According to DFT (LDA), Al₂AsP in P4̄m2 (m/n superlattice, m = 1, n = 1) has a volume of 21.1 Å³ per atom.

At the DFT-PBEsol level, NaInSe2 in I4/mcm shows a volume of 24.7 Å³ per atom. In the lab, NaInSe2 (R-3m) shows a volume of 23.79 Å³/atom (diffraction).

According to PET-OMAD-S (machine-learned potential), B₃N₂P in Imm2 has a volume of 7.6 Å³ per atom.

At the DFT-PBE level, ε-FeSi in P213 (at 6 GPa) shows a volume of 10.8 Å³ per atom.

According to GFN1-xTB (tight binding), zinc-blende gallium phosphide in F4̄3m (under biaxial strain of +1.2% in the (001) plane) has a volume of 22.8 Å³ per atom. As measured, unstrained GaP (F-43m) has a volume of 20.24 Å³/atom (diffraction).

At the DFT-PBE level, Ge₃Si in P4̄m2 (under biaxial strain of +3% in the (001) plane) shows a volume of 23.8 Å³ per atom.

According to DFT-PBEsol, GaAlN₂ in R3m (at 1.5 GPa) has a volume of 10.8 Å³ per atom.

According to PBEsol+U, LaYCu2O4 in P2/m has a volume of 16.5 Å³ per atom.

At the PET-OMat-S (machine-learned potential) level, CsCl-type IrAl (under biaxial strain of -0.5% in the (001) plane) shows a volume of 13.6 Å³ per atom.

At the PET-OMat-S (machine-learned potential) level, HfTiSi in F4̄3m shows a volume of 20.7 Å³ per atom.

According to DFT (LDA), rutile-type ruthenium dioxide has a volume of 10.1 Å³ per atom. Measurements on it find a volume of 10.46 Å³/atom (diffraction).

According to DFT-PBEsol, tetragonal diplatinum silicide (+0.75% strain applied along the [100] axis) has a volume of 15.3 Å³ per atom. In experiments on unstrained Pt2Si (I4/mmm), the volume is 15.49 Å³/atom (diffraction).